First-principles data

PBE+D3(BJ) run on PtNbHfSe6 in P3m1, trigonal finished: D_calc = 7.895 g/cm^3, average nearest-neighbor distance = 2.594 Å, cell length a = 3.633 Å, lattice constant c = 17.30 Å, mean distance between the niobium site and the 6 closest atoms = 2.634 Å
DFT (LDA) run on Ga2Sn2S5 in P-3m1, trigonal (remark: without LO-TO splitting) finished: highest phonon wavenumber at q = 0 (without LO–TO splitting) = 308 cm-1
SCAN run on MoW2O6, two-dimensional crystal finished: calculated minimum vertical band gap = 1.895 eV
LAK run on VRh3 in Pm-3m, +2.4% uniaxial strain along [001], other dimensions held finished: calculated energy gap = 0.0 eV
r2SCAN+rVV10 run on ordered Hf0.25Zr0.75Se2 in R-3m, rhombohedral, +3.6% shear, axes [0001] and [1-100] finished: average DOS within approximately ±0.4 eV of the Fermi level = 0.315 states/eV per atom
DFT (PBE) run on CrMoW2C4 in Pmm2, orthorhombic finished: average DOS within approximately ±0.2 eV of the Fermi level = 0.216 states/eV per atom
PBE0 run on luzonite-type In0.25Ga0.75As finished: calculated minimum vertical band gap = 1.210 eV [observed: In0.25Ga0.75As (alloy, F-43m): band gap = 1.18 eV (film, strained on GaAs, optical measurement)]
PET-OMAD-S (machine-learned potential) run on ordered In0.5Ga0.5Sb in P3m1, trigonal, [11-20] axis strained by -3%, remaining dimensions unchanged (remark: without LO-TO splitting) finished: highest phonon wavenumber at q = 0 (without LO–TO splitting) = 207 cm-1
DFT (PBE) run on Al6Ni4HfBa in P6/mmm, hexagonal, +2.4% (0001) biaxial strain, out-of-plane dimension fixed finished: average DOS within approximately ±0.4 eV of the Fermi level = 0.634 states/eV per atom
RPBE run on VLuS4 in I41/amd, tetragonal finished: harmonic mean of the directional hole effective masses = 1.175 m0
DFT (LDA) run on In2ZnAg2S5 in P3m1, trigonal, biaxially strained by +4.5% in the (0001) plane finished: average DOS within approximately ±0.4 eV of the Fermi level = 0.367 states/eV per atom
SevenNet-l3i5 (machine-learned potential) run on tellurium-I finished: elastic stiffness constant C44 = 14.57 GPa, Poisson's ratio ν_H in the Hill approximation = 0.388, isotropic aggregate V_P = 2.372 km/s, S-wave velocity of the polycrystalline material = 1.016 km/s, θ_D^el = 104.1 K [observed: C44 = 32.7 GPa (single crystal), Poisson's ratio = 0.33 (hexagonal), longitudinal speed of sound = 2610 m/s (hexagonal, 293 K), transverse speed of sound = 1.41 km/s (polycrystal, 98% dense, ultrasonic pulse-echo), Debye temperature = 153 K (low-temperature value)]
DFT (PBEsol) run on Ga4Sb3P in P-43m finished: formation energy = -0.1 eV atom⁻¹
DFT (PBE) run on Nb5TaN6 in Pmm2, orthorhombic, -2% [100] uniaxial strain finished: maximum distance from Ta to its first-shell neighbors = 2.230 Å, average lateral strain = 0.432 %
PET-OMat-S (machine-learned potential) run on Ni5PdPt3Fe3 in Pm, monoclinic, +1.5% [100] uniaxial strain finished: volume per atom = 13 Å^3/atom
DFT (PBE) run on CrAgCs2Cl6 in P-3m1, trigonal, -2% [11-20] uniaxial strain finished: largest atomic spin magnetic moment = 2.864 Bohr magnetons, ΔE vs. the undeformed cell = 0.879 meV atom⁻¹, axial stress under uniaxial loading (tensile positive) = -0.388 GPa